Simulation summary

At the r²SCAN level, Ti2Ta2NbC5 (R3m, #160) shows a density of 9.41 g/cm³, an energy above competing phases of 40 meV/atom, a cohesive energy of 7.79 eV/atom and a states at Fermi level of 0.29 per eV per atom.

At the r²SCAN level, the (211) surface of B2 CoAl (Pm-3m) shows a surface energy of 2.72 J/m2.

At the r2SCAN+rVV10 level, Tl5I2Cl3 (C2/m, #12) shows an energy of formation of -0.98 eV/atom.

According to HSE06 with spin-orbit coupling, KSbO2 (C2/c) has an excess of the least direct gap over the band gap by HSE06 with spin-orbit coupling of 0.00 eV and a narrowing of HSE06's band gap by spin-orbit coupling of 0.00 eV.

Experimentally, K3CdB5O10 (P21/c) has a volume of 13.75 Å³/atom (296 K, diffraction). According to r²SCAN, K3CdB5O10 (P2_1/c, #14) has a volume of 13.5 Å³/atom.

At the r2SCAN+rVV10 level, Ca2Ir2O7 (Fd-3m, #227) shows a bulk modulus of 179 GPa.

According to the study of doping limits (r2SCAN, against HSE06's band edges), LiNbO3-type ZnSnO3 (R3c) has a n-type doping limit below the conduction-band bottom of -0.83 eV and a p-type doping limit above the valence-band top of 1.84 eV.

At the r2SCAN, against HSE06's band edges level, interstitial Na in moganite (SiO2) (C2/c) shows a defect's donor level, below the conduction-band bottom of 1.44 eV and a defect's deepest level, from the nearer band edge of 1.44 eV.

According to r2SCAN, against HSE06's band edges, Pb at the Zn position (PbZn) in MgZnSe2 (Pmn2_1, #31) has a defect's donor level, below the conduction-band bottom of 1.86 eV and a defect's deepest level, from the nearer band edge of 1.07 eV.

According to HSE, rhombohedral BiAlO3 has a net moment of 0.00 μB/atom.

According to r²SCAN, YNi3P2 (C2/m, #12) has a volume of 13.3 Å³/atom.

According to HSE, Li2ZnSiS4 (Pmn2_1, #31) has a calculated least direct gap of 4.09 eV.